compound & space group & case & functional & remark & cell volume per atom [Å3/atom] & measured \\
\hline
Y2ZrO5 & Pnma & uniaxially strained by +1% along [001] & PBEsol & - & 14.1 & - \\
ordered Sn0.125Si0.875 & P-43m & (001)-plane biaxial strain: -0.5% & optB88-vdW & - & 22.0 & - \\
NbW2Mo3 & C2/m & -0.8% biaxial strain in the (010) plane & PET-MAD-S 1.6 (machine-learned potential) & - & 16.0 & - \\
Fe3ZnC & Pm-3m & - & LDA & - & 10.1 & - \\
KPCO & R3m & - & SevenNet-0 (machine-learned potential) & - & 31.7 & - \\
YCr5Fe7 & Imm2 & (001)-plane biaxial strain: +1% & PBEsol & - & 12.0 & - \\
CaMgAsBr & Pmm2 & at 2 GPa & LDA & - & 22.7 & - \\
lead(II) oxide & Pmn2_1 & (010)-plane biaxial strain: -1.6% & LDA & doubtful & 17.5 & unstrained PbO (P4/nmm): volume = 19.83 Å³/atom (295 K, diffraction) \\
BaSrPb2O6 & Imm2 & - & PBEsol & - & 15.2 & - \\
Na3PBr6 & Fm-3m & under 1 GPa & PBE & - & 30.2 & - \\
SnSi4Ge5 & Cm & -2% uniaxial strain along [001] & GFN1-xTB (tight binding) & - & 23.7 & - \\
Ni3TeP3Cl3 & R3 & uniaxially strained by -0.8% along [0001] & PBE+D3(BJ) & - & 19.6 & - \\
copper antimony disulfide & C2/c & - & PET-OMAD-S (machine-learned potential) & - & 19.9 & CuSbS2 (Pnma): volume = 20.70 Å³/atom (diffraction) \\
InAlO3 & R32 & uniaxially strained by +0.75% along [0001] & SevenNet-0 (machine-learned potential) & - & 11.0 & - \\
wurtzite zinc oxide & P6_3mc & - & PBE & - & 12.5 & volume = 11.90 Å³/atom (293 K, diffraction) \\
SnGe7 & Pmm2 & - & PET-MAD-S 1.6 (machine-learned potential) & - & 24.5 & - \\
Cu2PbSnTe4 & I-4 & - & PBEsol & - & 31.9 & - \\
ordered Hg0.5Cd0.5Se0.5Te0.5 & Pmm2 & - & PBEsol & - & 31.5 & - \\
In2GaAlSb4 & P-4m2 & +1% uniaxial strain along [001] & MACE-MPA-0 (machine-learned potential) & - & 32.9 & - \\
Mo4InSe8 & F-43m & uniaxially strained by +1.5% along [110] & PET-OMat-S (machine-learned potential) & - & 21.9 & - \\
LiScFe2O4 & P4/mmm & - & PET-OMat-S (machine-learned potential) & - & 11.3 & - \\
SnGeO2 & P4/nmm & - & vdW-DF-cx & - & 16.1 & - \\
SnSi3 & P-4m2 & - & GFN1-xTB (tight binding) & - & 24.1 & - \\
ordered Mg0.5Hg0.25Zn0.25O & P4/mmm & - & LDA & - & 11.0 & - \\
HfSiC2 & P63mc & at 2.5 GPa & PBEsol & - & 12.8 & - \\
Pb3MgSnS5 & I4mm & (100)-plane biaxial strain: +2% & LDA & - & 23.8 & - \\
Ce3Ga & Pm-3m & - & LDA & - & 22.4 & - \\
Ga3Al2N5 & I-4m2 & +2% uniaxial strain along [100] & PET-MAD-S 1.6 (machine-learned potential) & - & 11.1 & - \\
fcc aluminum & - & (001)-plane biaxial strain: +1% & r2SCAN & - & 16.1 & unstrained Al (Fm-3m): volume = 16.41 Å³/atom (diffraction) \\
manganese diselenide & Pa-3 & nonmagnetic calculation & SCAN & - & 16.4 & - \\
MoCoSi & F-43m & - & optB88-vdW & - & 14.3 & - \\
C36 NbCo2 & - & - & PBEsol & - & 12.2 & NbCo2 (Fd-3m): volume = 12.95 Å³/atom (diffraction) \\